Calculated properties

formula, symmetry, case, method, remark, result, lab value
Ge1 Se3 Sn1, P2_1/c, -, r²SCAN+rVV10, -, average distance between Ge and its 4 nearest neighbours 2.376 Å, -
Mg3 S4 Zn1, I-42m, same cell size and shape as Mg3ZnSe4, DSH, -, calculated VBM–CBM gap 4.34 eV, -
Br2 Ca1 Cl2 Sr1, P-1, -, SevenNet-l3i5 (machine-learned potential), -, shear sound speed (polycrystalline) 1.704 km s⁻¹; Θ_D (elastic) 178.7 K, -
BaPd2Al, Pmmn, -, N12, doubtful, density of states N(E) averaged over approximately E_F ± 0.2 eV 0.421 states/eV per atom, -
Co1 Ir1 Mg1 Zr1, F-43m, -, r²SCAN, -, density of states N(E) averaged over approximately E_F ± 0.2 eV 0.264 states/eV per atom; avg. Fermi velocity v_F 3.363 10⁵ m/s, -
C3 Mo2 Zr2, R-3m, -, PET-OMat-S (machine-learned potential), -, stiffness matrix element C44 85.15 GPa; polycrystalline Poisson's ratio ν (Hill average) 0.296; isotropic aggregate V_P 6.966 km s⁻¹; shear sound speed (polycrystalline) 3.749 km s⁻¹; Θ_D (elastic) 532.5 K, -
Cs3RbO4, C2, -, r²SCAN, -, average distance between Cs and its 6 nearest neighbours 2.995 Å; average distance between Rb and its 6 nearest neighbours 2.921 Å, -
Ge1 O4 Zr1, Cmmm, 6 GPa, vdW-DF-cx, -, V/N 11.1 Å3/atom, Ge1 O4 Zr1 (I41/a) at ambient pressure: volume 10.41 Å³/atom (diffraction)
Cu1 Fr2 I6 Mo1, Fm-3m, 1 GPa, r²SCAN, not the ground state, V/N 37.0 Å3/atom, -
Cu1 In1 Te2, I-42d, strained +3.6% in shear between [110] and [001], CHGNet 0.3.0 (machine-learned potential), without LO-TO splitting, highest Γ-point phonon frequency 142 1/cm, -
Cs2SrFeO6, Fm-3m, -, PET-OMat-S (machine-learned potential), not the ground state; without LO-TO splitting, highest Γ-point phonon frequency 556 1/cm, -
Cu4 Nb1 Rh1, F-43m, -, HSE, doubtful: it includes the strain energy of another functional's geometry, ΔH_f -0.11 eV atom⁻¹, -